At the DFT (LDA) level, MoPtZn in P4mm shows a formation energy of -0.24 eV/atom. At the PET-OMat-S (machine-learned potential) level, Na4H2O2BrCl in Pm (-1% uniaxial strain along [010]) shows a lowest optical phonon at the zone centre (negative if imaginary) of 68.16 cm⁻¹. According to vdW-DF-cx, ordered SnS1.5Se0.5 in Pm, #6 has a volume of 24.0 Å³/atom. According to WC, AgInSSe in Cc, #9 (remark: doubtful: the gap is so narrow that the bands may be crossed or inverted) has a theoretical band gap of 0.11 eV. At the PBEsol on HSE06 bands+SOC level, chalcopyrite zinc germanium dinitride (under biaxial strain of -1% in the (001) plane) shows an electron mobility at 300 K (mean over directions) of 1145 cm²/(V s), an electron mobility at 300 K (in the strained plane, on average) of 1112 cm²/(V s), an electron mobility at 300 K (normal to the strained plane) of 1210 cm²/(V s), a hole mobility at 300 K (mean over directions) of 74.99 cm²/(V s), a hole mobility at 300 K (in the strained plane, on average) of 68.71 cm²/(V s) and a hole mobility at 300 K (normal to the strained plane) of 87.56 cm²/(V s). In the lab, ZnGeN2 (phase not stated) shows an electron mobility of 17 cm²/(V s) (highest obtained, unintentionally n-type, defective film on sapphire). At the PET-MAD-S 1.6 (machine-learned potential) level, Pb2CdS2Se in P3m1, #156 shows a volume of 25.3 Å³/atom. According to DFT (r2SCAN), ordered InGa0.5Al0.5O3 in P-6m2, #187 (at a pressure of 10 GPa) has a volume of 10.8 Å³/atom. At the rVV10 level, Zr2HfS2Se4 in P3m1, #156 shows a lowest optical phonon at the zone centre (negative if imaginary) of 19.61 cm⁻¹. According to hybrid DFT (HSE06), RbCdSbBr3Cl3 in P1, #1 (under uniaxial strain of +1.6% in the [100] direction) has a theoretical band gap of 3.95 eV. At the PET-MAD-S 1.6 (machine-learned potential) level, SrMgGa4 in P6/mmm, #191 shows a bulk modulus of 51 GPa. According to r²SCAN+SOC, SrCuSF in P4/nmm has a volume of 16.8 Å³/atom. Measurements on SrCuSF (P4/nmm) find a volume of 16.94 Å³/atom (diffraction). At the DFT-PBEsol level, Cu3NCl2I in Pm shows a net magnetic moment of 0.10 μB/atom. According to PBEsol+DMFT, YTiN2 in C2/m, #12 has a largest lasting moment of a d shell in the paramagnet of 0.089 μB, a largest instantaneous moment of a d shell of 1.369 μB and a mass enhancement of the quasiparticles of 1.135. At the DFT-PBEsol level, Ta2CoAl3 in R-3m, #166 (at a pressure of 10 GPa) shows a resistivity from phonons at 300 K (in the basal plane) of 32.65 μΩ cm, a resistivity from phonons at 300 K (along c) of 26.50 μΩ cm, an electron-phonon coupling constant λ of 0.345 and an electrons' mean free path at 300 K of 4.444 nm. At the DFT (LDA) level, Al3BP4 in R3m, #160 shows a theoretical smallest direct gap of 1.162 eV. According to r²SCAN+rVV10, 3R-molybdenum(IV) telluride (under biaxial strain of +3% in the (0001) plane) has a lattice constant a of 3.657 Å, a lattice constant c of 20.90 Å, a density of 7.228 g/cm³, a mean distance to the nearest neighbour of 2.747 Å, a shortest distance from Mo to its first shell of neighbours of 2.746 Å and a longest distance from Mo to its first shell of neighbours of 2.748 Å. In experiments on unstrained MoTe2 (P63/mmc), the density is 7.7 g/cm³.